Calculated properties

CoNi5 (No. 65)
functional: PBEsol
E_f: 0.00 eV per atom

1T-palladium ditelluride, +0.75% shear strain between [0001] and [1-100]
functional: r2SCAN
electronic DOS in a window of about ±0.2 eV centered on the Fermi energy: 0.467 states/eV per atom
strain energy: 0.074 meV per atom
τ_shear: 0.084 GPa

2H-copper(I) chromite, -0.75% biaxial strain in the (0001) plane
functional: LDA
maximum site-projected spin moment: 2.623 Bohr magnetons
measured: unstrained CuCrO2 (R-3m): ordered moment = 2.8 μB (single crystal, for Cr, 5 K, neutron diffraction)

MoW2Se3Te3 (No. 156), at 1 GPa
functional: r2SCAN+rVV10
lattice parameter along the a axis: 3.413 angstrom
unit cell dimension c: 20.28 angstrom
density ρ: 8.791 g/cm^3
mean nearest-neighbour (NN) spacing: 2.627 angstrom
minimum first-shell distance around Te: 2.719 angstrom
longest center-to-vertex distance in the Te coordination polyhedron: 2.745 angstrom

NbTiW4CN5 (No. 6)
functional: MACE-MPA-0 (machine-learned potential)
E_f: -0.54 eV per atom

C12H16Cl4N2O6Pt (No. 2), at 4 GPa
functional: PET-MAD-S 1.6+D3(BJ) (machine-learned potential)
remark: without LO-TO splitting
top zone-centre optical mode: 3682 cm⁻¹

TaNb2CN2 (No. 164)
functional: MACE-MPA-0 (machine-learned potential)
volume per atom: 11.1 Å³ per atom

Ga2Si2S7 (No. 12)
functional: PBEsol
lowest zone-centre optic mode frequency (negative when imaginary): -148.0 cm⁻¹

C10H4Sb2S2 (P21/c)
functional: r2SCAN+D3(BJ)
electronic DOS in a window of about ±0.4 eV centered on the Fermi energy: 0.084 states/eV per atom

MgSc2O (No. 166)
functional: r2SCAN+rVV10
E_f: -1.63 eV per atom

SrPb2Te3 (P-3m1)
functional: r2SCAN
ΘD (elastic): 186.4 K

GaBiSe4 (No. 65)
functional: TPSS
E_f: -0.05 eV per atom